Computed values

| Formula | Space group | System | experiment | Functional | Remark | Result |
|---|---|---|---|---|---|---|
| CuAgB2Se4 | I-4 | +0.5% (001) biaxial strain | - | ωB97X | - | calculated energy gap 7.0 eV |
| KAg2AuS2 | C2/c | - | - | DFT-r2SCAN | - | hole effective mass (harmonic mean over directions) 0.536 mₑ |
| CsScTe2 | Ama2 | - | - | r²SCANh | - | calculated energy gap 2.4 eV |
| Nb8Ru | I4/mmm | +1% uniaxial strain along [100] | - | DFT-PBEsol | - | density of states N(E) averaged over approximately E_F ± 0.2 eV 0.941 states/eV per atom; strain energy 1.065 meV atom⁻¹; axial stress under uniaxial loading (tensile positive) 2.006 GPa |
| SnGe6Se3Te4 | R3m | - | - | r²SCAN+rVV10 | doubtful: the gap is so narrow that the bands may be inverted | hole effective mass (harmonic mean over directions) 1.167 mₑ |
| orthorhombic perovskite calcium zirconate | - | under uniaxial strain of -1.6% in the [010] direction | - | DFT-HSE06 | - | calculated smallest direct gap 5.551 eV; median optical transition energy 10.04 eV |
| MgSc4Co5 | P4/mmm | - | - | MACE-MPA-0 (machine-learned potential) | - | enthalpy of formation -0.2 eV/atom |
| MgAsP | C222 | +1.5% shear strain between [001] and [010] | - | DFT-HSE06 | - | E_onset (α = 10 μm⁻¹) 2.810 eV; 589 nm reflectivity 28.33 %; RI at 589 nm 3.273; imaginary part of the refractive index at 589 nm 0.088; RI at 193 nm 1.946; imaginary part of the refractive index at 193 nm 2.340 |
| TiTe | P-6m2 | - | TiTe (P63/mmc): volume = 20.34 Å³/atom (diffraction) | MACE-MPA-0 (machine-learned potential) | - | mean atomic volume 21 A^3/atom |
| K2AlF6 | P-3m1 | at 5 GPa | - | OFR2 | - | mean atomic volume 12 A^3/atom |
| rhombohedral UCdO4 | - | (0001) plane strained biaxially by +4.5%, remaining dimensions unchanged | - | DFT-PBEsol | - | hole effective mass (harmonic mean over directions) 1.843 mₑ; strain energy 53.34 meV atom⁻¹; mean in-plane normal stress in the tension-positive convention 13.34 GPa |
| Pb2Ge3Se5 | R-3m | - | - | r²SCAN+rVV10 | doubtful: the gap is so narrow that the bands may be crossed or inverted | calculated smallest direct gap 0.139 eV |